Calculated properties

With DFT (r2SCAN), we obtain for FeIn3 (P42/mnm) (remark: doubtful: a missing or small moment may come from starting with too little spin, or none) an atomic volume of 20.8 A^3/atom.
With rVV10, we obtain for TiSnS2Se2 (P-3m1) (at 6 GPa) a mean density of states in a window of roughly ±0.2 eV centred on E_F of 0.192 states/eV per atom.
With GLLB-SC, we obtain for AsClI₂MgZn₂ (Pm, monoclinic) a calculated E_gap of 3.05 eV.
Calculations on Ge₇Pb (I-42m, tetragonal) with WC yield an atomic volume of 24.9 A^3/atom.
With SOGGA11, we obtain for AlBN₂ (R3m, rhombohedral) (+1% biaxial strain in the (0001) plane) an atomic volume of 8.2 A^3/atom.
With DFT (r2SCAN), we obtain for Mo₃Ta₂W (P4/mmm, tetragonal) an E_form of -0.16 eV per atom.
With DFT (PBEsol), we obtain for MoNb₂Zn (P4/mmm, tetragonal) (-2.25% uniaxial strain along [110]) (remark: without LO-TO splitting) a maximum zone-center phonon frequency (no LO-TO splitting) of 256 1/cm.
Calculations on Al₂ZnZr₂ (I4/mmm, tetragonal) with DFT (PBEsol) yield an E_form of -0.30 eV per atom.
With MS-B86bl, we obtain for BC8 Si (+3.6% shear strain between [001] and [110]) a strain-induced change in total energy of 5.188 meV/atom and a shear stress of 2.544 GPa.
With N12, we obtain for AlGaInN₃ (P3m1, trigonal) a CBM effective mass of 0.16 m₀.
When Cs2HfCl6 (Fm-3m) is measured, the optical gap is 5.6 eV (powder, photoluminescence excitation maximum of the intrinsic 375 nm emission). With B3PW91, we obtain for Cs2HfCl6 (Fm-3m) a calculated lowest direct band-gap energy E_dir of 5.903 eV.
With GFN1-xTB (tight binding), we obtain for 2H-NbS₂ (+2.4% biaxial strain in the (0001) plane) (remark: doubtful: it relaxed to a cell whose proportions differ from the given one's by over 8%) a lowest Γ-point phonon frequency excluding acoustic modes (imaginary reported as negative) of -39.88 1/cm.
With SevenNet-l3i5 (machine-learned potential), we obtain for AgAlSe₈Tl₄ (P-42m, tetragonal) a bulk modulus K of 20 GPa.
Measurements on unstrained AlAs (zincblende, F-43m) find a smallest direct gap of 2.95 eV (300 K). With hybrid DFT (HSE06), we obtain for zincblende AlAs (+1.5% biaxial strain in the (001) plane) a calculated lowest direct band-gap energy E_dir of 2.652 eV.
With DFT (PBEsol), we obtain for GeRu₁₀Si (C2/m, monoclinic) a bulk modulus K of 292 GPa.
With GFN1-xTB (tight binding), we obtain for wurtzite InP (-0.8% uniaxial strain along [11-20]) a lowest Γ-point phonon frequency excluding acoustic modes (imaginary reported as negative) of 45.57 1/cm.